Computed values

Calculations on GaAlSb2 in Pmm2 with r2SCAN+D3(BJ)-ATM yield a heat of formation of -0.2 eV/atom.
With vdW-DF-cx, we obtain for LaBr2I in R-3m, No. 166 a heat of formation of -2.0 eV/atom.
Calculations on Zn2MgLa in Amm2, No. 38 with WC yield a heat of formation of -0.2 eV/atom.
With HSE06 hybrid DFT, we obtain for MgTi2C in P63/mmc (remark: doubtful: it includes the strain energy of another functional's geometry) a heat of formation of -0.6 eV/atom.
With mBEEF, we obtain for strontium hexafluorosilicate (SrSiF6) in R-3, No. 148 a heat of formation of -3.7 eV/atom.
Calculations on AlRuIrTa in R3m, No. 160 with N12 yield a heat of formation of -0.7 eV/atom.
Calculations on In4NP2As in Pmm2, No. 25 with optB88-vdW (remark: doubtful: it includes the strain energy of another functional's geometry) yield a heat of formation of -0.1 eV/atom.
With HSE06 hybrid DFT, we obtain for CdPdMgBa in R3m, No. 160 a heat of formation of -0.5 eV/atom.
With r2SCAN+D3(BJ), we obtain for Bi3AsSe3Te3 in R3m, No. 160 a heat of formation of -0.3 eV/atom.
With r2SCAN meta-GGA, we obtain for Zn3RbCs2H9 in R-3m, No. 166 a heat of formation of -0.1 eV/atom.
With HSE06 hybrid DFT, we obtain for AlNiCuMg in F-43m, No. 216 a heat of formation of -0.3 eV/atom.
Calculations on Pt2ReTi3 in P4/mmm, No. 123 with PET-OMat-S (machine-learned potential) yield a heat of formation of -0.8 eV/atom.
Calculations on GaInSc2N4 in Cmmm, No. 65 with TPSS (remark: doubtful: it includes the strain energy of another functional's geometry) yield a heat of formation of -0.9 eV/atom.
Calculations on Fe6BGe2 in P-62m, No. 189 with r2SCAN-L (remark: doubtful: it includes the strain energy of another functional's geometry) yield a heat of formation of -0.1 eV/atom.
Calculations on Be2Mg2Se3Te in R3m with HSE06 hybrid DFT yield a heat of formation of -0.9 eV/atom.
Calculations on AlGaMgSe2Te2 in C2, No. 5 with r2SCAN+rVV10 yield a heat of formation of -0.8 eV/atom.
With r2SCAN meta-GGA, we obtain for Ir2VTa in I-4m2, No. 119 a heat of formation of -0.5 eV/atom.
With MS0, we obtain for PdSn2 in Fm-3m a heat of formation of -0.5 eV/atom. Measurements on PdSn2 (I41/acd) find a formation enthalpy of -150 kJ/mol, or -0.518 eV per atom (at 300 K, by direct drop calorimetry).
Calculations on Al2GaInSb4 in I-4, No. 82 with DFT-LDA (remark: doubtful: it includes the strain energy of another functional's geometry) yield a heat of formation of -0.1 eV/atom.
Calculations on ZnAl3Ca in I4mm, No. 107 with AM05 yield a heat of formation of -0.2 eV/atom.
With rVV10, we obtain for Mo3S5Se in R3 a heat of formation of -0.7 eV/atom.
Calculations on Al6Ga2Ru in P-62m, No. 189 with r2SCAN+rVV10 (remark: doubtful: it includes the strain energy of another functional's geometry) yield a heat of formation of -0.2 eV/atom.
Calculations on Ca3S2Se in Immm with HSE06 hybrid DFT (remark: doubtful: it includes the strain energy of another functional's geometry) yield a heat of formation of -2.3 eV/atom.
With SG4, we obtain for ZnBeS2 in Pmn2_1, No. 31 a heat of formation of -0.9 eV/atom.
With TM, we obtain for PtO2F in C222_1, No. 20 (remark: doubtful: it includes the strain energy of another functional's geometry) a heat of formation of -0.3 eV/atom.
With r2SCAN meta-GGA, we obtain for Sc3AlSi2 in Immm a heat of formation of -0.7 eV/atom.
Calculations on V3Nb3Ir2 in R32 with HSE06 hybrid DFT (remark: doubtful: it includes the strain energy of another functional's geometry) yield a heat of formation of -0.5 eV/atom.
Calculations on AgCuGeSeTe2 in P2_1, No. 4 with GGA-PBEsol yield a heat of formation of -0.1 eV/atom.
With vdW-DF-cx, we obtain for MoTi3S2Se6 in Pmm2, No. 25 (remark: doubtful: it includes the strain energy of another functional's geometry) a heat of formation of -1.0 eV/atom.
With BEEF-vdW, we obtain for Au2RhHf in P4/mmm, No. 123 a heat of formation of -0.4 eV/atom.
Calculations on ZnCu4Hf in F-43m, No. 216 with vdW-DF2 yield a heat of formation of -0.1 eV/atom.
With GGA-PBEsol, we obtain for SnMgSe2 in R-3m, No. 166 a heat of formation of -0.8 eV/atom.